DFT results

When ThNF (R-3m) is measured, the band gap is 3.0 eV (approximate experimental value). According to HSE06, ThNF (R-3m) has a calculated band-gap energy of 3.29 eV. At the HSE06 level, PbSn(BO3)2 (R-3) shows a calculated band-gap energy of 4.91 eV. In the lab, DyVO4 (I41/amd) shows a band gap of 3.65 eV (powder, diffuse reflectance). According to PBEsol, hexagonal dysprosium vanadium oxide DyVO4 (P6222, no. 180) (remark: 4f levels left out) has a calculated band-gap energy of 3.27 eV. At the GW (G₀W₀@r2SCAN) level, tetragonal barium actinium gallium oxide BaAcGaO4 (I4mm, no. 107) shows a calculated band-gap energy of 4.86 eV.